With HSE, we obtain for Ag2ZnSiS4 (Pc, No. 7) a theoretical energy band gap of 2.9 eV. In the lab, it shows an optical gap of 3.28 eV (at an unstated temperature, by diffuse reflectance spectroscopy).

With GGA-PBEsol, we obtain for B5N4Sb (I-4, No. 82) a lowest zone-centre optic mode frequency (negative when imaginary) of 296.6 cm-1, a mean electronic dielectric constant ε_∞ of 7.295, a direction-averaged lattice contribution to the thermal conductivity at 300 K of 19.71 W/m·K, an in-plane (⊥ c) lattice thermal conductivity at 300 K of 18.14 W/m·K, a lattice thermal conductivity parallel to c (300 K) of 22.86 W/m·K and an average lattice thermal conductivity of the isotopically pure crystal at 300 K of 20.36 W/m·K.

Calculations on ZrTi2VGe2 (P4mm) with optPBE-vdW yield a DOS within ~0.2 eV of E_F of 0.965 states/eV per atom.

Calculations on HfTiSi (I4/mmm, No. 139) with GAM yield an out-of-plane (c-axis) ρλ product of 12.43 10⁻¹⁶ Ω m² and a ΔE relative to P-62m of 69.31 meV atom⁻¹.

With vdW-DF-C09, we obtain for CsNaHgS2 (I-4m2, No. 119) a θ_D from the mean sound velocity of 199.7 K.

Calculations on K2C4N4IBr (C2/m, No. 12) with r²SCAN (remark: doubtful) yield a directional harmonic mean hole mass ⟨1/m_h*⟩⁻¹ of 1.887 mₑ.

With LDA, we obtain for BaPbSe2 (P63/mmc, No. 194) (remark: without LO-TO splitting) a highest Γ-point phonon frequency of 175 cm-1.

Calculations on YCd2NbO6 (R3, No. 146) with GAM yield a theoretical min. direct gap of 2.880 eV.

With optPBE-vdW, we obtain for YScS3 (C2/m) (remark: doubtful) a CBM effective mass of 0.80 mₑ.

Calculations on Zr2TiVN4 (I4/mmm, No. 139) with r²SCAN (remark: not the ground state; doubtful) yield a total magnetic moment per atom of 0.2 Bohr magnetons per atom.

With GGA-PBEsol, we obtain for CaMg3C6 (Pm, No. 6) a mean atomic volume of 13 Å3/atom.

With HISS+SOC, we obtain for HfPdNi2Ge2 (P4mm, No. 99) (+2% (001) biaxial strain) a theoretical energy band gap of 0.0 eV.